Compound & Symmetry & Case & experiment & Method & Remark & Result \\
\hline
orthorhombic CuSn4 & #68 & - & - & DFT (r2SCAN) & - & formation energy 0.13 eV per atom \\
trigonal MgZn3O4 & #156 & substitutional nitrogen on the oxygen site (NO) (site 1 of 4), sublattice concentration 1/16 & - & DFT (r2SCAN) & - & largest spin moment on one atom 0.428 μB \\
Sr2HfTiO6 & I4/m & - & - & DFT (PBEsol) & - & bulk modulus 173 GPa \\
rhombohedral Bi & R-3m & (11-20) surface, 13.7 Å film & - & optB88-vdW & - & density of states within about 0.2 eV of the Fermi level 0.287 states/eV per atom \\
CuAlTe2 & I-42d & (110) surface, 4.3 Å film & - & revPBE & doubtful: it includes the strain energy of another functional's geometry & surface energy 0.22 J/m² \\
(110)-oriented zinc blende aluminum arsenide surface & #216 & 10.1-Å-thick slab & AlAs (F-43m): ionisation energy = 6 eV & DFT (PBE) & - & ionization potential 5.32 eV \\
monoclinic Sc3In2N5 & #12 & - & - & DFT (PBE) & doubtful & hole mass (harmonic mean over directions) 0.792 m_e \\
monoclinic Bi3SbTe6 & #8 & nanosheet, N = 3 layers & - & r²SCAN+D3(BJ) & - & hole mass (harmonic mean over directions) 0.442 m_e \\
(110)-oriented zinc blende gallium antimonide surface & #216 & 4.3-Å-thick slab & electron affinity = 4.06 eV (single crystal, (110) face, photoelectric threshold minus gap) & DFT (LDA) & - & electron affinity 4.10 eV \\
Rb4CaCd3Cl12 & Im-3m & - & - & SevenNet-l3i5+D3(BJ) (machine-learned potential) & - & elastic Debye temperature 220.8 K \\
tetragonal Sc2Ni2Sn & #127 & - & - & DFT (PBE) & - & density of states within about 0.2 eV of the Fermi level 0.669 states/eV per atom \\
trigonal Ga3Al5As4Sb4 & #156 & neutral gallium monovacancy (VGa) (site 3 of 3), cell size N_atoms = 48 & - & DFT (PBE) & doubtful: the moment doesn't fit the electron count, so bands are partly filled on this k-mesh & net spin moment of the cell 1.61 μB; largest spin moment on one atom 0.272 μB \\
(11-20)-oriented trigonal FeCo2 surface & #164 & 4.9-Å-thick slab & - & DFT (PBEsol) & - & net magnetic moment 2.08 μB per atom \\
(110)-oriented tetragonal NbCo2Al surface & #123 & 7.8-Å-thick slab & - & DFT (r2SCAN) & - & density of states within about 0.2 eV of the Fermi level 1.046 states/eV per atom \\
tetragonal zirconium titanate & #119 & substitutional antimony on the titanium site (SbTi), sublattice concentration 1/5 & - & PET-OMat-S+D3(BJ) (machine-learned potential) & - & substitution energy 5.44 eV \\
SrHg & Pm-3m & - & volume = 30.93 Å³/atom (diffraction) & PET-OMAD-S (machine-learned potential) & - & volume 30.0 Å³ per atom \\
hexagonal La2O3 & P-3m1 & - & band gap = 6.0 eV & PBE0 & - & theoretical widest gap near the Fermi level 6.069 eV; theoretical gap between filled and empty levels 6.069 eV \\
hexagonal SnMoS4 & #187 & substitutional selenium on the sulfur site (SeS) (next to 3 Mo), sublattice concentration 1/16 & - & MS2 & doubtful: it includes the strain energy of another functional's geometry & substitution energy 0.11 eV \\
(010)-oriented orthorhombic RbYCdAs2 surface & #36 & 15.0-Å-thick slab & - & PBE+rVV10L & - & electron affinity 3.23 eV \\
AuCuSn2 & P3m1 & Li substituting for Au (site 2 of 3), 11.1% Li & - & DFT (PBE) & - & density of states within about 0.4 eV of the Fermi level 0.350 states/eV per atom \\
WVSe3S & - & nanosheet & - & DFT (PBE) & - & density of states within about 0.4 eV of the Fermi level 0.477 states/eV per atom \\
tetragonal lithium tetraselenophosphate & #121 & substitutional zinc on the lithium site (ZnLi) (site 2 of 2), sublattice concentration 1/12 & - & PBE+D3(BJ) & - & substitution energy 1.97 eV \\
Bi3Sb2AsSe3Te6 & - & sheet & - & DFT (r2SCAN) & doubtful & ionization potential 5.69 eV \\
monoclinic Sc3Ga2Al3N8 & #6 & - & - & hybrid DFT (HSE06) & - & theoretical band gap 4.07 eV \\